Formula, Space group, Case, Functional, Cell volume per atom [Å^3/atom], expt.
3R-MoS2, R3m, -2% uniaxial strain along [1-100], PET-MAD-S 1.6+D3(BJ) (machine-learned potential), 17.6, unstrained MoS2 (R3m): volume = 17.61 Å³/atom (diffraction)
zinc-blende HgSe, F-43m, +1% biaxial strain in the (110) plane, BEEF-vdW, 32.3, unstrained HgSe (F-43m): volume = 27.98 Å³/atom (diffraction)
Si2CGe, Fmm2, -1.6% uniaxial strain along [001], SCAN+rVV10, 16.1, -
SnTaNbO6, Cm, +1% biaxial strain in the (001) plane, SevenNet-l3i5 (machine-learned potential), 15.1, -
Al2In2PAsSb2, Cm, -, r²SCAN, 28.0, -
InSbO3, R3m, -, LAK, 16.2, -
MgY3Ga2, P4/mmm, -, r2SCAN+D3(BJ)-ATM, 23.8, -
CaCoS2O8, C2/m, -, PBEsol, 12.2, -
CdO, Pm-3n, -, r2SCAN+rVV10, 20.1, CdO (Fm-3m): volume = 12.95 Å³/atom (diffraction)
MgCdHg2Te4, I-42m, -, PBEsol, 34.2, -
AuSb, P6_3/mmc, -, LDA, 22.7, -
B2 TiRh, Pm-3m, -, MS2, 14.8, TiRh (P4/mmm): volume = 14.95 Å³/atom (diffraction)